According to HSE06, TiSi2C3 in Pmm2 has a calculated energy gap of 2.06 eV. At the HSE06 level, Ti3Mn3IrRh2Sn3 in Imm2 shows a calculated energy gap of 0.87 eV. At the HSE06 level, Mg3N2 in P63/mmc shows a calculated energy gap of 2.53 eV. Experimentally, Mg3N2 (Ia-3) has a band gap of 2.8 eV. According to r2SCAN, Sr4PbTe5 in I4/m has a calculated energy gap of 2.16 eV. According to LDA, Ca2Y2AgAuTe6 in Amm2 (-2% biaxial strain in the (001) plane) has a calculated energy gap of 0.46 eV. According to HSE06, Cd2MgS2Te in I-4m2 has a calculated energy gap of 1.80 eV. At the HSE06 level, ordered Cs0.5Rb0.5LaO2 in P-6m2 shows a calculated energy gap of 4.47 eV. At the HSE06 level, CdSiGeO5 in C2/c shows a calculated energy gap of 3.87 eV. According to PBEsol0, Mg2CdZn2S5 in R3m has a calculated energy gap of 3.70 eV. At the HSE06 level, Pb2MgSnTe4 in P4mm shows a calculated energy gap of 0.48 eV. According to rVV10, Ti4AuSnC2 in P-6m2 has a calculated energy gap of 0.00 eV. At the r2SCAN level, brookite (titanium(IV) oxide) shows a calculated energy gap of 2.74 eV. Experimentally, TiO2 (Pbca) has a band gap of 3.2 eV (brookite, approximate). At the r²SCAN+SOC level, NaAuZn2Sn in I4mm (on the lattice of SrAuZn2Sn) shows a calculated energy gap of 0.00 eV. At the PBEsol level, weberite-type La3TaO7 (-2% uniaxial strain along [010]) shows a calculated energy gap of 3.34 eV. Experimentally, unstrained La3TaO7 (orthorhombic weberite, Cmcm) has a band gap of 4.6 eV. According to HISS, La3CuSnSe7 in P6_3 (-1.2% biaxial strain in the (0001) plane) has a calculated energy gap of 2.48 eV. At the HSE03 level, Ag4Zn2Ga in Cmmm shows a calculated energy gap of 0.00 eV. According to PBEsol, BaCrF6 in R-3m (at 8 GPa) has a calculated energy gap of 0.00 eV. According to HSEsol, TiNb2B4 in Immm has a calculated energy gap of 0.00 eV. At the HISS level, BaZnAg3 in I4mm shows a calculated energy gap of 0.00 eV. According to HISS, C54 titanium disilicide in Fddd (-1% biaxial strain in the (010) plane) has a calculated energy gap of 0.00 eV. In experiments on unstrained TiSi2 (face-centred orthorhombic, Fddd), the band gap is 0 eV (a metal, no gap). According to HSE06, Mo2PtRh in P4/mmm has a calculated energy gap of 0.00 eV. At the r2SCAN level, CaCu4P2 in R-3m (+1% biaxial strain in the (0001) plane, other dimensions held) shows a calculated energy gap of 0.00 eV. According to PBE0-1/3, NiZrF6 in Fm-3m (+1.5% biaxial strain in the (001) plane) has a calculated energy gap of 8.94 eV. At the r2SCAN level, ordered In0.25Al0.75As0.25Sb0.75 in Cm (at 1 GPa) shows a calculated energy gap of 0.80 eV.